Formula  Space group  System  Method  Result  experimental value
orthorhombic SnSrS₂  Pmm2  -  GGA-PBEsol  lowest optical phonon at the zone centre (negative if imaginary) -92.75 cm⁻¹  -
tetragonal Al₂NiRu  P4/mmm  [100]–[001] shear strain: +3%  GGA-PBE  mean distance to the nearest neighbour 2.532 Å; shortest distance from Al to its first shell of neighbours 2.529 Å; longest distance from Al to its first shell of neighbours 3.002 Å  -
Ag  Im-3m  -  SCC-DFTB (tight binding)  volume 19.3 Å³ per atom  Ag (Fm-3m): volume 17.06 Å³/atom (diffraction)
Mg2Pb  Fm-3m  -  DFT-LDA  shear modulus (Hill average) 25.32 GPa; Young's modulus (Hill average) 63.36 GPa; elastic constant C11 71.17 GPa; elastic constant C12 28.03 GPa; elastic constant C44 28.18 GPa; Poisson's ratio (Hill average) 0.251  shear modulus 28.3 GPa, Young's modulus 68.2 GPa, C11 71.7 GPa, C12 22.1 GPa, C44 30.9 GPa, Poisson's ratio 0.21
PdTe2  Pa-3  at 1 GPa  GGA-PBEsol  lowest optical phonon at the zone centre (negative if imaginary) 52.95 cm⁻¹  -
MnSiN2  Pna21  -  PBE+U  net moment 0.00 μB per atom  -
rhombohedral PbSiSb₂  R3m  -  PET-OMat-S (machine-learned potential)  volume 34.6 Å³ per atom  -
cubic TiBaO₃  -  -  HSE03  calculated band gap 2.81 eV  band gap 3.41 eV (thermal gap from high-temperature equilibrium conductivity (above 600 C), conductivity minimum vs PO2)